Calculated properties

* Nb2PtS4Se2 (C2/m), nanosheet, 1 layer: DFT-LDA (remark: doubtful: it includes the strain energy of another functional's geometry) formation enthalpy -0.84 eV per atom
* In6AuCuPt4La6 (P-62m): PET-MAD-S 1.6 (machine-learned potential) formation enthalpy -0.98 eV per atom
* PtHf6Te2 (P-62m): r2SCAN meta-GGA formation enthalpy -0.63 eV per atom
* orthorhombic PtSi: optB86b-vdW (remark: doubtful: it includes the strain energy of another functional's geometry) formation enthalpy -0.64 eV per atom [expt.: formation enthalpy = -120 kJ/mol (298.15 K)]
* ordered SnS1.6Se0.4 (C2/m): rVV10 formation enthalpy -0.45 eV per atom
* CrHf2N3 (Immm): PET-OMat-S (machine-learned potential) formation enthalpy -1.33 eV per atom
* SnCs2Cl2At2 (I4/mmm): TM (remark: doubtful: it includes the strain energy of another functional's geometry) formation enthalpy -1.46 eV per atom
* Al8Pt4IrCo (C2/m): HSE06 hybrid DFT formation enthalpy -1.06 eV per atom
* Co4Rh (I4/mmm): HSE06 hybrid DFT (remark: doubtful: it includes the strain energy of another functional's geometry) formation enthalpy -0.11 eV per atom
* SnY2S (I41/amd): r2SCAN meta-GGA formation enthalpy -1.55 eV per atom
* Ga4NPAs2 (I-42m): rSCAN (remark: doubtful: it includes the strain energy of another functional's geometry) formation enthalpy -0.38 eV per atom
* CuBeSeTe (Cc): PET-MAD-S 1.6 (machine-learned potential) formation enthalpy -0.37 eV per atom
* Au3AgIn4As8 (P-1): PET-MAD-S 1.6 (machine-learned potential) (remark: doubtful: it relaxed to a cell whose proportions differ from the given one's by over 8%) formation enthalpy -0.10 eV per atom
* MnPSe4 (C2/m), sheet, 1 layer: rVV10 formation enthalpy -0.11 eV per atom
* Ga4PBiSb2 (P-42m): r2SCAN meta-GGA formation enthalpy -0.18 eV per atom
* Hg4CdZnSe2Te4 (C2): r2SCAN meta-GGA formation enthalpy -0.29 eV per atom
* Mn2BaPAs (I4mm): r2SCAN meta-GGA (remark: doubtful: it includes the strain energy of another functional's geometry) formation enthalpy -0.71 eV per atom
* AlZnPdTi (F-43m): HSE06 hybrid DFT (remark: doubtful: it includes the strain energy of another functional's geometry) formation enthalpy -0.57 eV per atom
* Al3ZnSc2 (P63/mmc): HSE06 hybrid DFT (remark: doubtful: it includes the strain energy of another functional's geometry) formation enthalpy -0.48 eV per atom
* Mg2GaAl2InO8 (Cm): GGA-PBEsol formation enthalpy -2.54 eV per atom
* AlBAs2 (R3m): r2SCAN+D3(BJ) formation enthalpy -0.13 eV per atom
* AgPd2La3 (R-3c): HSE06 hybrid DFT (remark: doubtful: it includes the strain energy of another functional's geometry) formation enthalpy -0.62 eV per atom
* La3NPBi (P21/m): r2SCAN+SOC (remark: doubtful: it includes the strain energy of another functional's geometry) formation enthalpy -1.52 eV per atom
* Pt7Hf (I4/mmm): r2SCAN meta-GGA formation enthalpy -0.59 eV per atom